CsMnSb (P4/nmm): theory against experiment

Lattice constant c. Calculations give 9.096 Å with PBEsol. Measurements give 8.891 Å (powder, 10 K, neutron diffraction).

Lattice constant a. Calculations give 4.576 Å with PBEsol. Experiment gives 4.762 Å (powder, 10 K, neutron diffraction).